BEEF-vdW run on Cl3Mg3P in Pm finished: formation enthalpy = -1.46 eV/atom
DFT (r2SCAN) run on CdF6Pt in R-3 finished: formation enthalpy = -1.92 eV/atom
r2SCAN+D3(BJ)-ATM run on YLuV2O8 in I-4 finished: formation enthalpy = -3.28 eV/atom
hybrid DFT (HSE06) run on LuTaC2 in R-3m (remark: without LO-TO splitting) finished: highest phonon wavenumber at q = 0 (without LO–TO splitting) = 712 cm^-1
DFT-PBEsol run on shcherbinaite (O5V2) finished: lowest zone-center optical phonon frequency (negative if imaginary) = 63.02 cm^-1, average high-frequency dielectric constant = 5.458, long-wavelength refractive index n_∞ averaged over polarisation directions = 2.336; vs expt.: electronic permittivity = 4, refractive index = 2.42
DFT (r2SCAN) run on Sn4Se7S in R3m finished: mixing energy relative to SnS2 and SnSe2 in the Fd-3m structure = 2.721 meV/atom
SevenNet-0 (machine-learned potential) run on BaMg2P2O8 in R-3 finished: formation enthalpy = -2.77 eV/atom
PET-OMAD-S+D3(BJ) (machine-learned potential) run on trigonal Se in P3_121, -3% (0001) biaxial strain (remark: doubtful: it relaxed to a cell whose proportions differ from the given one's by over 8%) finished: average volume per atom = 21.5 Å3/atom; vs expt.: unstrained Se (P3121): volume = 26.10 Å³/atom (diffraction)
SevenNet-0 (machine-learned potential) run on CuPt2Sc in I4/mmm finished: bulk modulus B = 171 GPa
hybrid DFT (HSE06) run on C3Mo2TiZr3 in P3m1 finished: DOS near E_F (about ±0.2 eV) = 0.593 states/eV per atom
PET-MAD-S 1.6 (machine-learned potential) run on BiCa2Mg2P2SbSr2 in Cm finished: formation enthalpy = -1.14 eV/atom
DFT (r2SCAN) run on CaNb2O6 in C2/m, +1% (001) biaxial strain finished: E_strained − E_unstrained = 1.887 meV/atom, average in-plane stress (tensile positive) = 2.183 GPa